First-principles data

SmScO3 (Pnma) / B3LYP / length of lattice vector a: 5.808 Å / lattice constant b: 8.047 Å / c lattice constant: 5.552 Å [measured: a = 5.759, b = 7.963, c = 5.528 Å (orthorhombic perovskite, Pnma setting, powder X-ray diffraction, on the paper's own axes)]